wollastonite (CaSiO3) (P-1): theory against experiment

Density: calculated: DFT-r2SCAN 2.91 g/cm³; r²SCANh 2.93 g/cm³; DFT-HSE06 2.89 g/cm³ | expt.: 2.91 g/cm³ (wollastonite)
Debye temperature: calculated: DFT-r2SCAN 586 K | expt.: 594 K (wollastonite, from elastic constants)
Static dielectric constant: calculated: r²SCANh 6.8; DFT-r2SCAN 7 | expt.: 6.17 (wollastonite, 293 K); 6 (wollastonite, at 10 kHz); 6.57 (wollastonite, 60 Hz, 250 mesh powder in liquid, powder in dielectric liquid); 6.6 (wollastonite)
Formation energy: calculated: the RPA on formation and cohesion (on r²SCAN's orbitals) -3.32 eV/atom; DFT-PBEsol -3.123 eV/atom; DFT-r2SCAN -3.277 eV/atom; MACE-MPA-0 (machine-learned potential) -3.191 eV/atom; DFT-HSE06 -3.138 eV/atom; r²SCANh -3.299 eV/atom | expt.: -1567.3 kJ/mol, or -3.2488 eV/atom (formation enthalpy, wollastonite, 298 K); -1635 kJ/mol, or -3.389 eV/atom (formation enthalpy, triclinic); -378.6 kcal/mol, or -3.284 eV/atom (formation enthalpy, β (wollastonite), 298 K)
Volume: calculated: DFT-r2SCAN 13.24 Å³/atom; DFT-HSE06 13.33 Å³/atom; r²SCANh 13.18 Å³/atom | expt.: 12.18 Å³/atom (diffraction); 13.36 Å³/atom (diffraction)